First-principles data

Crystal & Symmetry & lab value & Functional & Remark & Result \\
\hline
α-TiNBr & Pmmn & - & G0W0 with the Wannier-Mott model (from r²SCAN) & with the Wannier-Mott model standing in for that equation & calculated E$_{g}$^opt (G0W0+BSE) 1.46 eV \\
Cs3Si5H & P63/mmc & - & G0W0 with the Bethe-Salpeter equation (from r²SCAN) & estimated for the indirect exciton, with the direct one at 2.42 eV & calculated E$_{g}$^opt (G0W0+BSE) 2.33 eV \\
CsHBr$_{2}$ & I4/mcm & - & G0W0 with the Bethe-Salpeter equation (from r²SCAN) & - & calculated E$_{g}$^opt (G0W0+BSE) 6.32 eV; lowest zero-momentum exciton energy E$_{X}$ (G0W0/BSE) 6.32 eV; calculated exciton binding energy included in the optical gap 1.04 eV \\
Ag2HgI4 & I-4 & Ag2HgI4 (I-4): band gap = 2.45 eV (nanostructure, diffuse reflectance) & G0W0 with the Wannier-Mott model (from r²SCAN) & with the binding by the Wannier-Mott model & calculated E$_{g}$^opt (G0W0+BSE) 2.49 eV \\
YH2Cl & P21/m & - & G0W0 with the Bethe-Salpeter equation (from r²SCAN) & - & calculated E$_{g}$^opt (G0W0+BSE) 4.53 eV; lowest zero-momentum exciton energy E$_{X}$ (G0W0/BSE) 4.56 eV; calculated exciton binding energy included in the optical gap 0.51 eV \\
Tl$_{3}$BSe$_{3}$ & P2$_{1}$/m & - & G0W0 with the Wannier-Mott model (from r²SCAN) & estimated for the indirect exciton, with the direct one at 2.13 eV, and with the binding by the Wannier-Mott model & calculated E$_{g}$^opt (G0W0+BSE) 1.89 eV \\
alpha-NaOH & Cmcm & - & G0W0 with the Bethe-Salpeter equation (from r²SCAN) & - & calculated E$_{g}$^opt (G0W0+BSE) 5.56 eV; lowest zero-momentum exciton energy E$_{X}$ (G0W0/BSE) 5.56 eV; calculated exciton binding energy included in the optical gap 1.22 eV \\
GaCsSe$_{2}$-mC16 & - & - & G0W0 with the Bethe-Salpeter equation (from r²SCAN) & - & calculated E$_{g}$^opt (G0W0+BSE) 3.57 eV; lowest zero-momentum exciton energy E$_{X}$ (G0W0/BSE) 3.61 eV; calculated exciton binding energy included in the optical gap 0.78 eV \\
BeLiPO$_{4}$ & Pc & - & G0W0 with the Bethe-Salpeter equation (from r²SCAN) & estimated for the indirect exciton, with the direct one at 9.18 eV & calculated E$_{g}$^opt (G0W0+BSE) 9.06 eV \\
CsPH$_{2}$ & Cmcm & - & G0W0 with the Bethe-Salpeter equation (from r²SCAN) & estimated for the indirect exciton, with the direct one at 3.48 eV & calculated E$_{g}$^opt (G0W0+BSE) 3.18 eV \\
MgBa$_{2}$B$_{6}$O$_{12}$ & R$\bar{3}$m & MgBa2B6O12 (R-3): optical gap = 6.97 eV (single crystal, UV transmission cut-off) & G0W0 with the Bethe-Salpeter equation (from r²SCAN) & estimated for the indirect exciton, with the direct one at 7.69 eV & calculated E$_{g}$^opt (G0W0+BSE) 7.43 eV \\
GaLuN$_{2}$ & P3m1 & - & G0W0 with the Wannier-Mott model (from r²SCAN) & with the Wannier-Mott model standing in for that equation & calculated E$_{g}$^opt (G0W0+BSE) 2.90 eV \\
MoVKO$_{6}$ & Pnma & - & G0W0 with the Bethe-Salpeter equation (from r²SCAN) & - & calculated E$_{g}$^opt (G0W0+BSE) 3.49 eV; lowest zero-momentum exciton energy E$_{X}$ (G0W0/BSE) 3.49 eV; calculated exciton binding energy included in the optical gap 1.18 eV \\
LiBO$_{2}$ & Pna2$_{1}$ & LiBO2 (P21/c): optical gap = 7.56 eV (vacuum-UV transmission cutoff) & G0W0 with the Bethe-Salpeter equation (from r²SCAN) & estimated for the indirect exciton, with the direct one at 10.59 eV & calculated E$_{g}$^opt (G0W0+BSE) 10.19 eV \\
Al$_{2}$MgH$_{8}$ & P$\bar{3}$m1 & - & G0W0 with the Bethe-Salpeter equation (from r²SCAN) & estimated for the indirect exciton, with the direct one at 7.10 eV & calculated E$_{g}$^opt (G0W0+BSE) 6.78 eV \\
KHSeO$_{3}$ & P$\bar{1}$ & - & G0W0 with the Bethe-Salpeter equation (from r²SCAN) & estimated for the indirect exciton, with the direct one at 5.61 eV & calculated E$_{g}$^opt (G0W0+BSE) 5.41 eV \\
BaB2O4 & P-1 & BaB2O4 (β, R3c): band gap = 6.2 eV & G0W0 with the Bethe-Salpeter equation (from r²SCAN) & estimated for the indirect exciton, with the direct one at 6.90 eV & calculated E$_{g}$^opt (G0W0+BSE) 6.74 eV \\
α-LiAlO2 & R-3m & - & G0W0 with the Bethe-Salpeter equation (from r²SCAN) & estimated for the indirect exciton, with the direct one at 9.45 eV & calculated E$_{g}$^opt (G0W0+BSE) 9.34 eV \\
LiGaS2 & Pna21 & optical gap = 4.02 eV (at 80 K, from a Tauc plot of absorption, on a single crystal) & G0W0 with the Wannier-Mott model (from r²SCAN) & with the binding by the Wannier-Mott model & calculated E$_{g}$^opt (G0W0+BSE) 4.75 eV \\
RbGeH$_{3}$ & P2$_{1}$/m & - & G0W0 with the Bethe-Salpeter equation (from r²SCAN) & estimated for the indirect exciton, with the direct one at 3.95 eV & calculated E$_{g}$^opt (G0W0+BSE) 3.86 eV \\
BeCa$_{2}$Si$_{2}$O$_{7}$ & P$\bar{4}$2$_{1}$m & - & G0W0 with the Bethe-Salpeter equation (from r²SCAN) & estimated for the indirect exciton, with the direct one at 7.78 eV & calculated E$_{g}$^opt (G0W0+BSE) 7.49 eV \\
CsScMo2O8 & P-3m1 & - & G0W0 with the Bethe-Salpeter equation (from r²SCAN) & - & calculated E$_{g}$^opt (G0W0+BSE) 4.44 eV; lowest zero-momentum exciton energy E$_{X}$ (G0W0/BSE) 4.45 eV; calculated exciton binding energy included in the optical gap 1.96 eV \\
Rb$_{4}$OBr$_{2}$ & I4/mmm & - & G0W0 with the Bethe-Salpeter equation (from r²SCAN) & - & calculated E$_{g}$^opt (G0W0+BSE) 1.87 eV; lowest zero-momentum exciton energy E$_{X}$ (G0W0/BSE) 1.87 eV; calculated exciton binding energy included in the optical gap 0.60 eV \\
PdAg$_{2}$Cl$_{5}$ & P$\bar{1}$ & - & G0W0 with the Wannier-Mott model (from r²SCAN) & with the Wannier-Mott model standing in for that equation & calculated E$_{g}$^opt (G0W0+BSE) 0.39 eV \\